First-principles data

Formula	Symmetry	System	Method	Remark	Result	measured
In1 K4 Li1 Sn3	Cc, #9	-	DFT-PBE	-	volume 38.0 Å³/atom	-
Co1 Ge1 H2 O4	Fdd2, #43	-	r2SCAN+U	-	energy of formation -1.44 eV/atom	-
Ca1 Co1 O2	Fd-3m, #227	-	DFT-r2SCAN	-	largest atomic moment 2.59 μB; magnetisation 0.77 T; lead of parallel spins over the best other order 5 meV per magnetic atom	-
LaIr3Si2	Imma	-	DFT-r2SCAN	-	energy of formation -1.03 eV/atom	-
Al2 C2 Cr1 V3	P3m1, #156	nonmagnetic calculation	DFT-r2SCAN	-	bulk modulus 190 GPa	-
Ba2 O6 Tb1 V1	Fm-3m, #225	-	DFT-HSE06	4f levels left out	calculated least direct gap 2.89 eV	-
Co1 Ga1 Sc1	Pnma, #62	-	DFT-r2SCAN	-	largest atomic moment 1.25 μB; magnetisation 0.00 T; size of the spin polarisation at Fermi level 0.0 %; lead of parallel spins over the best other order -54 meV per magnetic atom	-
LaFeTh2O6	R-3m	-	r2SCAN+U	-	largest atomic moment 2.92 μB; magnetisation 0.00 T; lead of parallel spins over the best other order -216 meV per magnetic atom	-
Be1 C1 Ca1	Pnma, #62	-	diffusion Monte Carlo on cohesion (with LDA's fixed nodes)	-	cohesive energy by diffusion Monte Carlo 4.31 eV per atom	-
CsMn2F6	Fd-3m	-	DFT-PBE	-	largest atomic moment 3.76 μB; magnetisation 0.68 T; size of the spin polarisation at Fermi level 100 %; lead of parallel spins over the best other order 29 meV per magnetic atom	-
K4 O7 V2	C2/m, #12	-	DFT-r2SCAN	-	volume 17.4 Å³/atom	-
KHoBeF6	P21/m	-	r2SCAN+rVV10	-	volume 12.6 Å³/atom	-
F6 Mn1 Nb1	P-1, #2	-	DFT-r2SCAN	-	volume 14.8 Å³/atom	F6 Mn1 Nb1 (R-3): volume = 15.07 Å³/atom (4 K, diffraction)
Cs3 S4 Ta1	I-43m, #217	-	DFT-HSE06	-	calculated least direct gap 3.67 eV	-
Pu1 Sc4	Amm2, #38	-	DFT-PBE	-	volume 24.9 Å³/atom	-
TlHgF2	P4/nmm	-	DFT-HSE06	-	calculated least direct gap 3.48 eV	-